Calculated properties

PBEsol gives O3-LiNiO2 (+1.5% biaxial strain in the (0001) plane, other dimensions held) a calculated bandgap of 0.00 eV. When unstrained LiNiO2 (R-3m) is measured, the band gap is 0.4 eV (powder).

PBEsol predicts that orthorhombic N3PW [#38] has a calculated bandgap of 0.00 eV.

PBEsol+D3(BJ) predicts that NaBaIn2GaP4 [P-42m] (-4.5% uniaxial strain along [001], other dimensions held) has a calculated bandgap of 0.00 eV.

PBEsol predicts that Mg2Pb [P-3m1] has a calculated bandgap of 0.00 eV.

rVV10 predicts that hexagonal NbSe8W3 [#187] (+1% biaxial strain in the (0001) plane) has a calculated bandgap of 0.00 eV.

PW91 gives trigonal CNNbV [#156] (+1.5% biaxial strain in the (11-20) plane) a calculated bandgap of 0.00 eV.

PBE gives alpha-quartz BeF2 [#152] a calculated bandgap of 8.52 eV.

PBE predicts that hexagonal AlNiS7Y3 [#173] (-2% biaxial strain in the (0001) plane) (remark: not the ground state; doubtful) has a calculated bandgap of 0.00 eV.

PBE gives rhombohedral AlO3Y [#167] a calculated bandgap of 5.12 eV.

MS2 predicts that monoclinic AgAl5Ti2 [#3] has a calculated bandgap of 0.00 eV.

LDA gives trigonal ordered Hf1.5Zr1.5Al3C5 [#156] (+4.5% biaxial strain in the (11-20) plane) a calculated bandgap of 0.00 eV.

GW (G₀W₀@PBE) gives orthorhombic Al2GaN3 [#71] (+1.6% uniaxial strain along [100]) a calculated bandgap of 4.08 eV. In the lab, Al2GaN3 (alloy, P63mc) shows a band gap of 4.87 eV (film, optical transmittance and reflectance).

PBE gives Hf2TiMoSi4 [Pmmm] (at 3 GPa) a calculated bandgap of 0.00 eV.

LDA predicts that orthorhombic ordered Si0.5Ge0.5 [#51] has a calculated bandgap of 0.26 eV. When Si0.5Ge0.5 (alloy, amorphous) is measured, the optical gap is 1.43 eV (film, hydrogenated a-Si,Ge:H, about 50 at.% Ge, magnetron sputtered, Tauc plot).

PBE predicts that Hf3WO8 [Cmmm] has a calculated bandgap of 0.00 eV.

HSE06@PBE gives LuSi2NbO8 [I-4m2] (+2.4% biaxial strain in the (100) plane) a calculated bandgap of 4.78 eV.

PBEsol gives rhombohedral CN3Nb2Sc2 [#166] (-2% biaxial strain in the (0001) plane) a calculated bandgap of 0.00 eV.

HSE06 predicts that orthorhombic ordered Cd0.5Zn0.5Se0.5S0.5 [#24] has a calculated bandgap of 2.09 eV. Measurements on Cd0.5Zn0.5Se0.5S0.5 (wurtzite, P63mc) find a band gap of 2.43 eV (film, 300 K, optical transmission).

PBE predicts that an ultrathin sheet of As2Te3 (+1.2% biaxial strain in its plane) has a calculated bandgap of 0.53 eV.

HSE06 predicts that hexagonal C2HfSi [#186] (+0.8% biaxial strain in the (0001) plane) has a calculated bandgap of 1.94 eV.

LDA (VWN) gives rhombohedral AlMgO4Sc [#160] (+1.5% biaxial strain in the (0001) plane, other dimensions held) a calculated bandgap of 3.90 eV.

r2SCAN0 predicts that Co-åkermanite (Ca2CoO7Si2) (spins ferromagnetic) has a calculated bandgap of 5.40 eV.

GW (G₀W₀@PBE) gives BaC2 [I4/mmm] (on the lattice of SrC2) a calculated bandgap of 2.52 eV.

r2SCAN+D3(BJ) predicts that CaCdPb [P-62m] has a calculated bandgap of 0.00 eV.